Computed values

[DFT (PBEsol)] cubic barium titanate: mean atomic volume = 12.6 A^3/atom [experimental value: volume 13.14 Å³/atom (298 K, diffraction)]
[DFT (PBE)] Pb2RuNbO6 (space group #87): length of lattice vector a = 5.678 Å, lattice constant c = 8.089 Å, volumetric mass density = 8.971 g/cm3, mean nearest-neighbour (NN) spacing = 2.146 Å
[DFT (PBEsol)] BaNi2PAs (space group #107), (001) plane strained biaxially by +1%: strain along the (001) plane normal = -1.308 %
[PBE+D3(BJ)] Al2B4N5As (space group P3m1): mean atomic volume = 10.6 A^3/atom
[PBE+U] EuPt5Sn (space group #148): net spin moment = 0.98 μB/atom
[DFT (PBE)] chalcopyrite MgSnAs2 (space group #122): hole effective mass mh* harmonically averaged over directions = 0.129 m_e
[GFN1-xTB (tight binding)] ordered Ge0.875Si0.125 (space group #156), (0001) plane strained biaxially by +1% (remark: without LO-TO splitting): ω_max(Γ) = 306 cm-1
[Tersoff (force field)] ordered Ge0.75Si0.25 (space group #164), (11-20) plane strained biaxially by +2%: mean atomic volume = 22.6 A^3/atom
[SevenNet-l3i5 (machine-learned potential)] Sr4BiNbO8 (space group #12): bulk modulus B = 86 GPa
[DFT (PBE)] Zr2Ni2In (space group P4/mbm): electronic DOS in a window of about ±0.2 eV centered on the Fermi energy = 0.664 states/eV per atom
[PBE+D3(BJ)] TiSnS3Se (space group #156), (0001) plane strained biaxially by +2.4%: E(ε) − E(0) = 9.943 meV per atom, average in-plane stress (σxx + σyy)/2 (tensile > 0) = 3.086 GPa
[PET-MAD-S 1.6 (machine-learned potential)] Ge2SiC (space group #115), (001) plane strained biaxially by +2%, remaining dimensions unchanged: E(ε) − E(0) = 9.580 meV per atom, average in-plane stress (σxx + σyy)/2 (tensile > 0) = 4.492 GPa
[r2SCAN meta-GGA] ordered Hf0.5Ti0.5MoSi2 (space group #25): electronic DOS in a window of about ±0.2 eV centered on the Fermi energy = 0.477 states/eV per atom
[WC] Ba2RuSnO6 (space group #225): net spin moment = 0.21 μB/atom
[r²SCAN+rVV10] ordered Ga0.75Al0.25P0.75As0.25 (space group #8), -3% [010] uniaxial strain: computed band gap Eg = 1.35 eV
[PBE+U] Na5Cr2F13 (space group #12): length of lattice vector a = 11.30 Å, lattice parameter b = 5.436 Å, lattice constant c = 8.300 Å, β (conventional cell) = 96.80 °
[DFT (PBE)] hcp silver (space group #194): length of lattice vector a = 2.935 Å, lattice constant c = 4.790 Å, volumetric mass density = 10.03 g/cm3, mean nearest-neighbour (NN) spacing = 2.934 Å [experimental value: a = 2.93, c = 4.79 Å (diffraction); Ag (Fm-3m): density 10490 kg/m³ (>99% pure)]
[DFT (PBE)] CuIn2Se3Br (space group #1): hole effective mass mh* harmonically averaged over directions = 0.590 m_e
[PBE+D3(BJ)] 1T-NiTe2 (space group P-3m1), +1.5% biaxial strain in the (10-10) plane: lowest zone-center optical phonon frequency (negative if imaginary) = 76.35 cm-1
[PET-OMat-S (machine-learned potential)] AlVN2H (space group #187), (0001) plane strained biaxially by +2%, remaining dimensions unchanged: E(ε) − E(0) = 9.267 meV per atom, average in-plane stress (σxx + σyy)/2 (tensile > 0) = 8.073 GPa
[DFT (PBE)] ordered MgSn0.5Si0.5O3 (space group #146), (0001) plane strained biaxially by +3%: mean atomic volume = 10.8 A^3/atom
[HSE06@PBE] InGa2BN4 (space group P3m1): computed band gap Eg = 1.84 eV
[DFT-LDA] ordered ZnS0.6Te0.4 (space group #160), -3% axial strain along [11-20] at fixed cross-section: E(ε) − E(0) = 7.593 meV per atom, uniaxial tensile stress (negative in compression) = -3.774 GPa
[DFT (PBEsol)] ordered Sr0.5Ca0.5Cd2Sb2 (space group #164), (0001) plane strained biaxially by -0.5% (remark: doubtful: the gap is so narrow that the bands may be crossed or inverted): computed band gap Eg = 0.09 eV
[r2SCAN meta-GGA] ordered In0.2Ga0.8N (space group #82): mean atomic volume = 12.4 A^3/atom
[HSE06 hybrid DFT] TaNbO5 (space group #71), P = 4.5 GPa: computed lowest direct band-gap energy E_dir = 3.463 eV
[revTPSS] CrNbS4 (space group #187), (0001) plane strained biaxially by +0.5% (remark: doubtful): electronic DOS in a window of about ±0.2 eV centered on the Fermi energy = 0.495 states/eV per atom
[DFT (PBE)] La2AgPbSb4 (space group P-4m2): volumetric mass density = 7.679 g/cm3, mean nearest-neighbour (NN) spacing = 3.227 Å, length of lattice vector a = 4.504 Å, lattice constant c = 11.51 Å, avg. NN distance at the Pb site (8 neighbors) = 3.201 Å
[DFT (PBE)] CsCl-type nickel monoaluminide, (001) plane strained biaxially by +1.5%, remaining dimensions unchanged: electronic DOS in a window of about ±0.2 eV centered on the Fermi energy = 0.429 states/eV per atom, average band velocity magnitude at EF = 7.184 10⁵ m/s
[EAM (force field)] Co3PtNi3 (space group R3m), +1% uniaxial strain along [0001]: E(ε) − E(0) = 0.824 meV per atom, uniaxial tensile stress (negative in compression) = 2.291 GPa
[DFT-LDA] TiWAl2 (space group #65): electronic DOS in a window of about ±0.2 eV centered on the Fermi energy = 0.520 states/eV per atom, average band velocity magnitude at EF = 4.256 10⁵ m/s
[HSE06@PBE] MoSeTe (space group #186): computed lowest direct band-gap energy E_dir = 1.775 eV